β-InSe, +0.5% biaxial strain in the (0001) plane by PBE+D3(BJ) (remark: without LO-TO splitting) => maximum zone-center phonon frequency (no LO-TO splitting) 222 cm^-1 [observed: unstrained InSe (P63/mmc): highest zone-centre phonon 227 cm⁻¹ (micro-Raman at room temperature)]
hcp Cu (P63/mmc) by vdW-DF-cx (remark: without LO-TO splitting) => maximum zone-center phonon frequency (no LO-TO splitting) 281 cm^-1
BaAlGe (P-6m2, No. 187), +0.75% biaxial strain in the (0001) plane by PBEsol (remark: without LO-TO splitting) => maximum zone-center phonon frequency (no LO-TO splitting) 334 cm^-1
SnS2, nanosheet, +3% biaxial strain in its plane by PET-OMat-S+D3(BJ) (machine-learned potential) (remark: without LO-TO splitting) => maximum zone-center phonon frequency (no LO-TO splitting) 334 cm^-1
Cd2Zn3S4Se (R3m) by PET-OMAD-S (machine-learned potential) (remark: without LO-TO splitting) => maximum zone-center phonon frequency (no LO-TO splitting) 338 cm^-1
SnPtS4 (P-3m1) by r2SCAN+rVV10 (remark: without LO-TO splitting) => maximum zone-center phonon frequency (no LO-TO splitting) 364 cm^-1
wurtzite CuCl by PBE (remark: without LO-TO splitting) => maximum zone-center phonon frequency (no LO-TO splitting) 247 cm^-1 [observed: CuCl (F-43m): highest zone-centre phonon 173 cm⁻¹ (single crystal, 80 K, Raman)]
CsCl-type LuHg (Pm-3m) by MACE-MPA-0 (machine-learned potential) (remark: without LO-TO splitting) => maximum zone-center phonon frequency (no LO-TO splitting) 61 cm^-1